Computed values

compound	symmetry	system	theory	remark	calculated VBM–CBM gap [eV]	experiment
PbLa2I2	R-3m	2D sheet, 2-layer stack	HSEsol	-	0.6	-
CaCu4Zn2	-	(101) film, about 8 Å thick (on the ordered crystal's own axes), with Mn for the outermost Cu	DFT-HSE06	-	0.0	-
Fe5Co6Al	Immm	(001) surface, 17.9 Å film	HSEsol	-	0.0	-
Co2LaBaO5	P4/mmm	-	DFT-HSE06	-	0.0	-
TiSrN2(100) slab	P4/nmm	5.8 Å thick layer	DFT-HSE06	-	2.4	bulk TiSrN2 (P4/nmm): band gap = 1.63 eV (polycrystal, optical absorption edge)
Ni6YGe6(10-11) slab	P6/mmm	7.7 Å thick layer	DFT-PBEsol	-	0.0	-
Mo4WNb(010) slab	Cmm2	6.7 Å thick layer	HSE12s+SOC	-	0.0	-
Pd3RuSi2Ge2	Pm	-	DFT-HSE06	-	0.0	-
SnCuNb(010) slab	Pnma	7.8 Å thick layer	DFT-HSE06	-	0.0	-
RhAsS(110) slab	P213	8.1 Å thick layer	r2SCAN+D3(BJ)-ATM	doubtful: the gap is so narrow that the bands may be crossed or inverted	0.0	bulk RhAsS (phase not stated): band gap = 1.2 eV
Ga5Cu2Ba(010) slab	Immm	14.2 Å thick layer	DFT-HSE06	-	0.0	-
SiCO4	P1	-	B3PW91	-	8.8	-
PbFI	P4/nmm	sheet, 1 layer	HSEsol	-	3.1	-
MoReS3Se	P2/m	-	HSE06+D3(BJ)	-	0.0	-
1T-PdSe2(11-20) slab	-	7.5 Å thick layer	DFT-HSE06	-	0.0	bulk PdSe2 (layered pentagonal, Pbca): band gap = 0.5 eV (optical transmission and reflection)
Sn3Ba2O8	C2/m	-	HSE12	-	4.4	-
Sn4CuCo(101) slab	P4/mmm	10.8 Å thick layer	DFT-HSE06	-	0.0	-
VNaCs2O4(010) slab	P21/m	9.2 Å thick layer	HSE03+SOC	-	4.6	-
ordered RuPdSb0.5As0.5	P-4m2	-	MS-B86bl	-	0.0	-
PdLaMgSi2(100) slab	I-4m2	6.3 Å thick layer	optB88-vdW	-	0.0	-
Ni2Co3Fe5	C2/m	-	PBEsol+DMFT	-	0.0	-
ordered Bi2S0.5Se0.5Te2	Cm	-	M06-SX	-	1.3	-
InAuNi2(10-10) slab	P6mm	5.8 Å thick layer	HSEsol	-	0.0	-
Zn2WTi5(100) slab	I4/mmm	9.0 Å thick layer	BEEF-vdW	-	0.0	-
PtCs4O4	I4/m	-	rVV10	-	0.0	-
Sc4Pd2Al	R-3m	-	DFT-PBEsol	-	0.0	-
Au7Ag5	C2/m	(010) surface, 13.0 Å film	r2SCAN+D3(BJ)+SOC	-	0.0	-
Ni2Co	P-3m1	-	r2SCAN-L	-	0.0	-
Ga2Rh2Sr(100) slab	I4/mmm	6.5 Å thick layer	HISS+SOC	-	0.0	-
KCl2	C2/m	(010) surface, 8.7 Å film	DFT-r2SCAN	-	2.1	-
RuIr3Co	C2/m	-	DFT-HSE06	-	0.0	-
HgRb2GeSe4	-	(001)-oriented slab, thickness t ≈ 14 Å (ordered-cell indices), Te substitution at the outermost Se sites	HSEsol	doubtful: the cells may differ in a second way, such as a distortion that only some of them made, so their differences needn't come from the stated change	1.3	-